First-principles data

[MACE-MPA-0 (machine-learned potential)] Ca2CdO3 (space group P-3m1): V/N = 13.9 A^3/atom
[DFT-PBEsol] V3Au2 (space group I4/mmm): V/N = 14.5 A^3/atom
[DFT-r2SCAN] Ir3Zn2Ga (space group Cmmm): V/N = 13.7 A^3/atom
[MACE-MPA-0 (machine-learned potential)] Sc3Pd2Zn3 (space group P-62m): V/N = 18.5 A^3/atom
[r2SCAN+D3(BJ)] GaTe (space group R-3m): V/N = 30.4 A^3/atom [experiment: GaTe (C2/m): volume 29.94 Å³/atom (diffraction)]
[PET-MAD-S 1.6 (machine-learned potential)] PdAu5 (space group P2/m): V/N = 17.3 A^3/atom
[DFT-r2SCAN] Ba2Cu2CoO2S2 (space group I4/mmm) (remark: doubtful): V/N = 17.2 A^3/atom
[DFT-r2SCAN] Cs2ThI6 (space group Fm-3m): V/N = 50.0 A^3/atom
[DFT-PBEsol] Co6Si3Ge (space group Cm): V/N = 11.5 A^3/atom
[DFT-r2SCAN] AlNbO4 (space group P2/c): V/N = 10.0 A^3/atom
[DFT-PBEsol] IrIn2O6 (space group P42/mnm) (remark: doubtful): V/N = 12.3 A^3/atom
[DFT-PBEsol] Fe2CoAuN (space group P4/mmm): V/N = 11.0 A^3/atom
[DFT-PBEsol] TiPtAl2 (space group P4/mmm): V/N = 15.0 A^3/atom
[DFT-PBEsol] CaCu2Al (space group R3m): V/N = 19.3 A^3/atom
[MACE-MPA-0 (machine-learned potential)] La4Ti3O12 (space group R-3): V/N = 12.5 A^3/atom [experiment: volume 12.33 Å³/atom (diffraction)]
[MACE-MPA-0 (machine-learned potential)] Ta2O5 (space group C2/m): V/N = 18.8 A^3/atom [experiment: Ta2O5 (Pmmm): volume 12.73 Å³/atom (diffraction)]